DFT results

wurtzite GaN alloyed with Sc at 50% of the cation sites ((0001) epitaxial film, +3% biaxial strain, alloy modeled by one Ga24Sc24N48 SQS) was studied in DFT (PBEsol) (remark: not checked against measurements), where its lattice constant a equals 3.482 Å and its lattice constant c equals 4.792 Å. Within r²SCAN+rVV10, polar orthorhombic Hf0.5Zr0.5O2 with Ge substituting for 6.25% of the cations ((001) epitaxial film, 0% biaxial strain, alloy modeled by one Hf15Zr15Ge2O64 SQS) (remark: not checked against measurements) is found to have a lattice constant a of 5.278 Å, a lattice constant b of 5.018 Å and a lattice constant c of 5.051 Å. zinc blende AlN with Ca on 4.17% of the cation sites and Zr on 4.17% of the cation sites (stress-free, one quasi-random Al44Ca2Zr2N48 cell) was studied in r²SCAN+rVV10 (remark: not checked against measurements), where its lattice constant a equals 4.426 Å. Within r2SCAN meta-GGA, wurtzite AlN with substitutional Be (8.33% of cations) and substitutional O (8.33% of anions) (0 GPa, Al44Be4N44O4 quasirandom supercell, single configuration) (remark: not checked against measurements) is found to have a lattice constant a of 3.095 Å and a lattice constant c of 4.935 Å. B3-type GaN with Y at 4.17% cation-site occupancy (0 GPa, Ga46Y2N48 quasirandom supercell, single configuration) was studied in DFT-LDA (remark: not checked against measurements), where its lattice constant a equals 4.487 Å. Experiment gives YCu (Pm-3m) a = 3.477 Å (300 K). B2 YCu was studied in RPBE, where its lattice constant a equals 3.522 Å. Within r2SCAN meta-GGA, La5Ru3Al2 (space group I213) is found to have a lattice constant a of 9.953 Å. Within r²SCAN+rVV10, wurtzite AlN alloyed with La at 25% of the cation sites (0 GPa, Al36La12N48 quasirandom supercell, single configuration) (remark: not checked against measurements) is found to have a lattice constant a of 3.312 Å and a lattice constant c of 5.281 Å. RP Ba2TiO4 ((001) epilayer, biaxial strain -2%, SG I4/mmm, ideal R-P axes, a ≤ b) was studied in DFT (PBEsol) (remark: not checked against measurements), where its lattice constant a equals 3.906 Å, its lattice constant b equals 3.906 Å, its lattice constant c equals 13.412 Å, its volume per formula unit equals 102.32 Å³ and its mean bond angle at the anions that join octahedra equals 180.0 degrees. Within r2SCAN meta-GGA, rs-AlN with 16.7 cation% Zn and 16.7 cation% Zr (0 GPa, Al32Zn8Zr8N48 quasirandom supercell, single configuration) (remark: not checked against measurements) is found to have a lattice constant a of 4.217 Å. (Ca, Ti)-codoped w-AlN with Ca on 8.33% and Ti on 8.33% of cation sites (0 GPa, Al40Ca4Ti4N48 quasirandom supercell, single configuration) was studied in DFT-LDA (remark: not checked against measurements), where its lattice constant a equals 3.162 Å and its lattice constant c equals 4.976 Å. Within r²SCAN+rVV10, layered hexagonal (held flat) Ga0.75Sc0.25N with Al on 33.3% of the cation sites (stress-free, one quasi-random Ga20Al16Sc12N48 cell) is found to have a lattice constant a of 3.406 Å and a lattice constant c of 4.418 Å. Within DFT (PBEsol), wurtzite Al0.75Sc0.25N alloyed with Y at 2.08% of the cation sites (0 GPa, Al35Sc12YN48 quasirandom supercell, single configuration) (remark: not checked against measurements) is found to have a lattice constant a of 3.239 Å and a lattice constant c of 5.007 Å. In experiments on Lu4Ru7Ge6 (Im-3m), a = 8.256 Å (U4Re7Si6 type). Within r2SCAN meta-GGA, Lu4Ru7Ge6 (space group Im-3m) is found to have a lattice constant a of 8.239 Å. wurtzite AlN with Sc on 50% of the cation sites, with the dopants confined to every second basal plane (stress-free, Al24Sc24N48 cell) was studied in DFT (PBEsol), where its lattice constant a equals 3.328 Å and its lattice constant c equals 5.097 Å. anatase TiO2 with 1 Ti replaced by Zr in a supercell of 8 formula units ((101) film at +2% biaxial strain, space group P1, the ideal anatase cell's axes) was studied in r²SCAN+rVV10 (remark: not checked against measurements), where its lattice constant a equals 3.754 Å, its lattice constant b equals 3.877 Å, its lattice constant c equals 9.840 Å, its volume per formula unit equals 35.79 Å³ and its largest deviation of a cell angle from 90° equals 1.6 degrees. cation-anion co-doped bulk Al0.75Sc0.25N in the graphite-like hexagonal phase (sheets held planar, Mg replacing 2.08% of cations and O replacing 2.08% of anions) (0 GPa, Al35Sc12MgN47O quasirandom supercell, single configuration) was studied in r2SCAN meta-GGA (remark: not checked against measurements), where its lattice constant a equals 3.401 Å and its lattice constant c equals 4.259 Å. In experiments on SrPd2Sb2 (I4/mmm), a = 4.588, c = 10.737 Å (high-temperature form, ThCr2Si2 type). Within r2SCAN meta-GGA, ThCr2Si2-type SrPd2Sb2 is found to have a lattice constant a of 4.649 Å and a lattice constant c of 11.006 Å. rutile TiO2 with 1 Si for Ti in 8 formula units ((110) film clamped to the lattice of SnO2, space group P1, the ideal rutile cell's axes a ≤ b) was studied in DFT-LDA (remark: not checked against measurements; for one orientation of the dopants), where its lattice constant a equals 4.545 Å, its lattice constant b equals 4.583 Å, its lattice constant c equals 3.192 Å, its volume per formula unit equals 33.07 Å³ and its largest deviation of a cell angle from 90° equals 4.0 degrees. Zr5Sn3B (space group P63/mcm) was studied in r2SCAN meta-GGA, where its lattice constant a equals 8.553 Å and its lattice constant c equals 5.828 Å. Experiment gives LiPd (P-6m2) a = 2.751, c = 4.227 Å (diffraction). LiPd (space group P-6m2) was studied in DFT (PBEsol), where its lattice constant a equals 2.7418 Å and its lattice constant c equals 4.1452 Å. Experimentally, PtSi (Pnma) has a = 5.577, b = 3.587, c = 5.916 Å (diffraction, on the paper's own axes). orthorhombic platinum silicide was studied in DFT (PBEsol) (remark: the lattice has imaginary phonons at 295 K in one or more functionals), where its lattice constant a equals 5.5794 Å, its lattice constant b equals 3.6084 Å and its lattice constant c equals 5.9181 Å. Within r²SCAN+rVV10, rocksalt Al0.67Sc0.33N co-doped with 4.17% Ca on the cation sublattice and 4.17% O on the anion sublattice (0 GPa, Al30Sc16Ca2N46O2 quasirandom supercell, single configuration) (remark: not checked against measurements) is found to have a lattice constant a of 4.250 Å. zinc blende ZnO (σij = 0 for all components) was studied in DFT (PBEsol), where its lattice constant a equals 4.548 Å. When ZrTe (P-6m2) is measured, a = 3.763, c = 3.862 Å (diffraction). WC-type zirconium monotelluride was studied in DFT (PBEsol), where its lattice constant a equals 3.738 Å and its lattice constant c equals 3.853 Å. Within r²SCAN+rVV10, (Zn, W)-codoped w-AlN with Zn on 6.25% and W on 2.08% of cation sites (0 GPa, Al44Zn3WN48 quasirandom supercell, single configuration) (remark: not checked against measurements) is found to have a lattice constant a of 3.122 Å and a lattice constant c of 4.993 Å. Within DFT (PBEsol), zincblende AlN with 4.17% of the cations replaced by Mg and 4.17% of the anions by O (0 GPa, Al46Mg2N46O2 quasirandom supercell, single configuration) (remark: not checked against measurements) is found to have a lattice constant a of 4.386 Å. Within DFT (PBEsol), polar orthorhombic (Pca21) ZrO2 ((111)-oriented film, -3% biaxial strain) (remark: not checked against measurements) is found to have a lattice constant a of 5.187 Å, a lattice constant b of 5.001 Å and a lattice constant c of 5.024 Å. the 180° domain wall on (11-20) in wurtzite Zn0.833Cd0.167O (the armchair inversion boundary, one random arrangement of 240 sites) was studied in r²SCAN+rVV10, where its lattice constant a (of a single domain) equals 3.287 Å and its lattice constant c (of a single domain) equals 5.273 Å. Sc-substituted polar orthorhombic Hf0.5Zr0.5O2 with Sc on 12.5% of cation sites and 3.12% of the O sites vacant to compensate it ((111) epitaxial film, -2% biaxial strain, alloy modeled by one Hf14Zr14Sc4O62 SQS) was studied in r2SCAN meta-GGA (remark: not checked against measurements; the polar phase is strongly distorted), where its lattice constant a equals 5.179 Å, its lattice constant b equals 5.036 Å and its lattice constant c equals 5.078 Å. Within r²SCAN+rVV10, B3-type Al0.83Sc0.17N with La at 2.08% cation-site occupancy (0 GPa, Al39Sc8LaN48 quasirandom supercell, single configuration) (remark: not checked against measurements) is found to have a lattice constant a of 4.472 Å. wurtzite AlN with La on 33.3% of the cation sites ((0001) film at -2% biaxial strain, one quasi-random Al32La16N48 cell) was studied in r²SCAN+rVV10 (remark: not checked against measurements), where its lattice constant a equals 3.310 Å and its lattice constant c equals 5.494 Å.